We ran GFN1-xTB (tight binding) on PbPt<sub>7</sub> in Fm-3m, #225 (with the lattice vectors of Pt<sub>7</sub>Ge) and found that its shear modulus (Hill average) is 17.14 GPa, its Young's modulus (Hill average) is 50.26 GPa, its elastic constant C11 is 279.3 GPa, its elastic constant C12 is 232.8 GPa, its elastic constant C44 is 13.95 GPa and its Poisson's ratio (Hill average) is 0.466.

When PtNi in Amm2, #38 (+1% [001] uniaxial strain) is calculated with GGA-PBEsol, the net moment is 0.55 μB per atom. In experiments on unstrained Ni0.5Pt0.5 (alloy, Fm-3m), the saturation moment per atom is 0.22 μB (average moment per atom).

When MgAs<sub>2</sub> in Cmce, #64 (with the lattice vectors of MgP<sub>2</sub>) is calculated with r²SCAN, the bulk modulus is 107 GPa.

We ran r2SCAN+D4 on As<sub>2</sub>SSe<sub>2</sub> in C2/m, #12 (at p = 2 GPa) and found that its volume is 22.1 Å³ per atom.

When AgGaS2 in R-3m (+0.75% shear strain between [11-20] and [1-100]) is calculated with HSE, the calculated smallest direct gap is 2.304 eV, the energy relative to the unstrained cell is 0.118 meV/atom and the shear stress is 0.245 GPa. Experimentally, unstrained AgGaS2 (chalcopyrite, I-42d) has a band gap of 2.63 eV (direct).

We ran r²SCAN on ZnLiNaTe<sub>2</sub> in I-4m2, #119 and found that its hole mass (harmonic mean over directions) is 0.548 m_e.

We ran r²SCAN on Cu<sub>7</sub>Mn in I4/mmm, #139 and found that its calculated band gap is 0.00 eV.

When PdTa<sub>4</sub> in I4/m, #87 (at p = 5 GPa) is calculated with r²SCAN, the density of states within about 0.2 eV of the Fermi level is 0.829 states/eV per atom.

We ran HSE on Sc<sub>3</sub>Y<sub>3</sub>B<sub>2</sub>N<sub>8</sub> in R3m, #160 and found that its calculated smallest direct gap is 1.706 eV.

We ran GGA-PBEsol on ThSi2-type yttrium disilicide in I4<sub>1</sub>/amd, #141 and found that its volume is 18.7 Å³ per atom. Experiment gives YSi2 (P6/mmm) a volume of 17.71 Å³/atom (diffraction).

We ran LDA on InLa<sub>6</sub>Ge<sub>2</sub> in P-62m, #189 (remark: doubtful: it includes the strain energy of another functional's geometry) and found that its energy of formation is -0.53 eV per atom.

When Cd<sub>2</sub>Pb<sub>2</sub>STe<sub>3</sub> in C2/m, #12 is calculated with MACE-MPA-0 (machine-learned potential), the lowest optical phonon at the zone centre (negative if imaginary) is -79.97 cm⁻¹.

We ran GGA-PBEsol on Cu<sub>2</sub>ScO<sub>4</sub> in I4<sub>1</sub>/a, #88 and found that its energy of formation is -1.68 eV per atom.

When Ni<sub>2</sub>PtIrW<sub>2</sub> in P4mm, #99 is calculated with HSE, the volume is 13.6 Å³ per atom.

We ran r²SCAN on silica in I4<sub>1</sub>/amd, #141 (anatase-type starting geometry) and found that its calculated band gap is 7.20 eV. Experimentally, SiO2 (quartz, P3121) has a band gap of 9.0 eV (approximate).

When GaIn<sub>3</sub>TeSe<sub>3</sub> in R3m, #160 (ε = -2.4% along [11-20], all other strain components zero) is calculated with r2SCAN+D3(BJ), the energy relative to the unstrained cell is 4.147 meV/atom and the uniaxial stress, positive in tension is -1.847 GPa.

We ran PBEsol+DMFT on Al<sub>2</sub>CrNb<sub>3</sub>C<sub>2</sub> in P3m1, #156 and found that its largest lasting moment of a d shell in the paramagnet is 0.334 μB, its largest instantaneous moment of a d shell is 1.974 μB and its mass enhancement of the quasiparticles is 1.190.

When GaMn<sub>2</sub>Re in Fm-3m, #225 is calculated with AM05 (remark: doubtful: the average over energy may be far from the value at the Fermi level itself, and can even change the other way), the density of states within about 0.2 eV of the Fermi level is 0.671 states/eV per atom.

When cadmium tin arsenide in Cm, #8 (with the lattice vectors of HgSnAs<sub>2</sub>) is calculated with r²SCAN, the density of states within about 0.2 eV of the Fermi level is 0.140 states/eV per atom.

We ran BEEF-vdW on Al<sub>4</sub>Ga<sub>3</sub>InSe<sub>8</sub> in P3m1, #156 (remark: doubtful: it includes the strain energy of another functional's geometry) and found that its energy of formation is -0.63 eV per atom.

When PtReS<sub>3</sub>Se in P3m1, #156 is calculated with HSE, the density of states within about 0.2 eV of the Fermi level is 0.150 states/eV per atom, the spin polarisation near the Fermi level is 84.90 % and the largest spin moment on one atom is 0.604 μB.

When GaPt<sub>2</sub>Mg<sub>2</sub> in Immm, #71 is calculated with GGA-PBEsol, the energy of formation is -0.77 eV per atom.

We ran r²SCAN on Heusler AlCo<sub>2</sub>Nb (at p = 4 GPa) and found that its density of states within about 0.2 eV of the Fermi level is 0.211 states/eV per atom, its mean Fermi velocity is 4.624 10⁵ m/s, its spin polarisation near the Fermi level is 99.97 % and its largest spin moment on one atom is 1.173 μB. Experiment gives AlCo2Nb (Fm-3m) at ambient pressure an ordered moment of 0.67 μB (for Co).

We ran GGA-PBEsol on ScY<sub>3</sub>O<sub>6</sub> in R3, #146 (+0.8% [0001] uniaxial strain) (remark: doubtful) and found that its mean electron mass is 0.65 electron masses.